According to DFT-PBEsol, SnPtS2Te2 (Cm, no. 8) has a lattice constant a of 13.11 Å, a lattice constant b of 7.570 Å, a lattice constant c of 7.756 Å, a density of 6.762 g/cm³, a mean distance to the nearest neighbour of 2.531 Å and a β of the conventional cell of 126.1 °.

According to DFT-r2SCAN, V3Mn3Sn2 (Amm2, no. 38) (remark: doubtful: it includes the strain energy of another functional's geometry) has a formation energy of 0.08 eV per atom.

At the DFT (LDA) level, Fe7Co (Cmmm, no. 65) (+3.6% [010]/[001] shear strain) shows a density of states within about 0.2 eV of the Fermi level of 0.974 states/eV per atom, a spin polarisation near the Fermi level of 16.15 % and a largest spin moment on one atom of 2.453 μB.

Measurements on SnO2 (P42/mnm) find a band gap of 3.7 eV (n-type). According to PBEsol+U, rutile SnO2 (P42/mnm) has a calculated band gap of 0.86 eV.

According to DFT-r2SCAN, CaAl2SnO6 (R32) (remark: doubtful) has a hole mass (harmonic mean over directions) of 1.907 m_e.

According to DFT-HSE06, a 2D sheet of lead selenide has a calculated band gap of 1.67 eV.

At the DFT-r2SCAN level, ordered Mg0.5Zn0.5O (P3m1, no. 156) shows a bulk modulus of 136 GPa.

According to DFT-PBE, Ni4Sn3Sb9 (Cm, no. 8) has a magnetic moment of 0.00 μB per atom.

According to MACE-MPA-0 (machine-learned potential), Fe2W (P6_3/mmc, no. 194) (+3.6% [0001]/[1-100] shear strain) has an energy relative to the unstrained cell of 4.802 meV/atom and a shear stress of 3.492 GPa.

According to DFT-PBE, IrNiSi2 (Pmn2_1, no. 31) has a density of states at the Fermi level of 0.166 states/eV per atom.

According to SCAN, Sc3In3GaN7 (R3m, no. 160) (+2.25% equibiaxial strain in (0001), other strain components zero) has a hole mass (harmonic mean over directions) of 0.495 m_e.

According to optB88-vdW, Al2NP (P-6m2) has an electron effective mass of 0.16 electron masses.

At the SevenNet-0 (machine-learned potential) level, AlB3N4 (P-43m, no. 215) (+3% [111] uniaxial strain) shows an energy relative to the unstrained cell of 10.26 meV/atom and a uniaxial stress, positive in tension of 15.37 GPa.

At the PBE+D3(BJ) level, HfWS2Se2 (P3m1) shows a lattice constant a of 3.386 Å, a lattice constant c of 24.82 Å, a density of 7.877 g/cm³, a mean distance to the nearest neighbour of 2.521 Å, a shortest distance from Hf to its first shell of neighbours of 2.504 Å and a longest distance from Hf to its first shell of neighbours of 2.648 Å.

According to revTPSS, AuAg2CuIn (R3m) has a calculated band gap of 0.00 eV.

At the PBE+U level, Co2Ru2O7 (Fd-3m, no. 227) shows a lattice constant a of 9.883 Å.

According to DFT-r2SCAN, Li3Fe3PdO8 (R-3m, no. 166) has a formation energy of -1.63 eV per atom.

At the BLYP level, GeSiN2O (Cc) (+2% uniaxial strain along [010]) shows an energy relative to the unstrained cell of 2.765 meV/atom and a uniaxial stress, positive in tension of 3.263 GPa.

Measurements on SrHfO3 (Pnma) find a band gap of 6.1 eV (film, spectroscopic ellipsometry). According to GLLB-SC, strontium hafnate (P4/mbm, no. 127) (-0.75% [110] uniaxial strain) has a calculated smallest direct gap of 6.921 eV.

According to DFT-PBE, Sr2RuZrO6 (I4/m, no. 87) has a magnetic moment of 0.20 μB per atom.

According to DFT (LDA), AlB5As6 (Amm2) has a formation energy of 0.50 eV per atom.

At the optB88-vdW level, ZrNbN2 (I4_1/amd, no. 141) (biaxial ε_∥ = +2%, (001) plane) shows a density of states at the Fermi level of 0.467 states/eV per atom.

According to PET-OMat-S (machine-learned potential), MnCrC2 (Amm2, no. 38) has a lowest optical phonon at the zone centre (negative if imaginary) of 199.7 cm⁻¹.

According to r2SCAN+rVV10, CoAgCu2 (P4/mmm, no. 123) (external pressure of 2.5 GPa) has a density of states within about 0.2 eV of the Fermi level of 0.420 states/eV per atom, a spin polarisation near the Fermi level of -45.21 % and a largest spin moment on one atom of 1.905 μB.

At the DFT-PBE level, Ag7Cu5Sn3Sb (Pmm2, no. 25) (+1.12% [001]/[010] shear strain) shows a mean distance to the nearest neighbour of 2.810 Å, a shortest distance from Ag to its first shell of neighbours of 2.742 Å and a longest distance from Ag to its first shell of neighbours of 3.430 Å.

Experimentally, CuTe2I (P21/c) has an optical gap of 1.2 eV (single crystal, 298 K, spectral reflectance). According to r2SCAN+D4, CuTe2I (P2_1/c, no. 14) has a calculated band gap of 0.88 eV.

According to PBE+D3(BJ), cubic CsO4Cl (F-43m, no. 216) has a calculated smallest direct gap of 5.429 eV.

According to DFT-PBEsol, fcc copper has a density of states within about 0.2 eV of the Fermi level of 0.297 states/eV per atom and a mean Fermi velocity of 10.87 10⁵ m/s.

According to DFT-PBEsol, Hf3ZrO8 (I-42m) (-2% uniaxial strain along [001]) has an energy relative to the unstrained cell of 4.928 meV/atom and a uniaxial stress, positive in tension of -7.040 GPa.

According to PBE+D3(BJ), ordered In0.5Ga0.5As0.5Sb0.5 (R3m, no. 160) (biaxial ε_∥ = +1.2%, (0001) plane) has a calculated band gap of 0.00 eV.

At the HSE06@PBE level, ordered W0.25Mo0.75SSe (P3m1, no. 156) (+5.4% [11-20]/[1-100] shear strain) shows a calculated smallest direct gap of 1.163 eV.

According to DFT (LDA), Pt6Ge2Si (P-62m) has a lowest optical phonon at the zone centre (negative if imaginary) of 53.95 cm⁻¹.